We ran r²SCAN on YF3 (P63/mmc) and found that its volume is 12 Å3/atom. Measurements on YF3 (Pnma) find a volume of 11.96 Å³/atom (diffraction).
When OSrY (C2/m) is calculated with r2SCAN+rVV10, the enthalpy of formation is -2.1 eV per atom.
We ran r²SCAN on AlAu₄La₂Zn₃ (P-4m2) and found that its mean Bader charge on lanthanum atoms is 1.65 e, its mean Bader charge on gold atoms is -1.39 e, its mean Bader charge on zinc atoms is 0.25 e and its mean Bader charge on aluminum atoms is 1.51 e.
When Au₂Nb (P6/mmm) is calculated with r²SCAN, the mean Bader charge on niobium atoms is 1.21 e and the mean Bader charge on gold atoms is -0.61 e.
When BaLa₂S₄ (Cmcm) is calculated with r2SCAN+rVV10, the c-axis hole mass mh,c is 0.82 m_e, the hole effective mass along the a axis is 6.3 m_e and the mh* (∥ b) is 9.0 m_e.
We ran r²SCAN on Ca₂InMg₃Pt₂ (Cm) and found that its elastic modulus c46 is 2.8 GPa.
We ran r²SCAN on IrTa₃V₈ (R3m) and found that its resistivity × MFP, worst axis is 16.9 ×10⁻¹⁶ Ω m².
We ran r²SCAN on B₆Ni₂₁V₂ (Fm-3m) and found that its average Bader volume per V atom is 9.8 Å³, its average Bader volume per Ni atom is 10.2 Å³ and its average Bader volume per B atom is 7.0 Å³.
We ran r²SCAN on F₈InNa₂Zn (P2/m) and found that its Zn 3d orbital occupancy per atom is 9.7, its DOS-weighted average of E − E_VBM over occupied Zn 3d states is -4.44 eV, its In 5s orbital occupancy per atom is 0.4, its DOS-weighted average of E − E_VBM over occupied In 5s states is -3.72 eV, its In 5p orbital occupancy per atom is 0.5 and its DOS-weighted average of E − E_VBM over occupied In 5p states is -2.10 eV.
When NiO₅Ti₂ (Cmcm) is calculated with r2SCAN+U, the G-modulus is 74.7 GPa, the Young's modulus is 197 GPa, the Poisson's ratio is 0.32, the crystallographic density Dx is 4.29 g/cm3, the bulk modulus (K) is 183 GPa and the universal elastic anisotropy (AU) is 0.22.
We ran r²SCAN on MoNiRuW (Pmmm) and found that its resistivity × MFP, worst axis is 8.67 ×10⁻¹⁶ Ω m².
When ReBr3 (R-3m) is calculated with r2SCAN+rVV10, the Re-site Vzz is -9.91 ×10²¹ V/m², the electric field gradient asymmetry η at the rhenium nucleus is 0.84, the modulus of the rhenium nuclear quadrupole coupling e²Qq/h is 465 MHz and the position of the highest-frequency peak in the rhenium NQR spectrum is 126 MHz.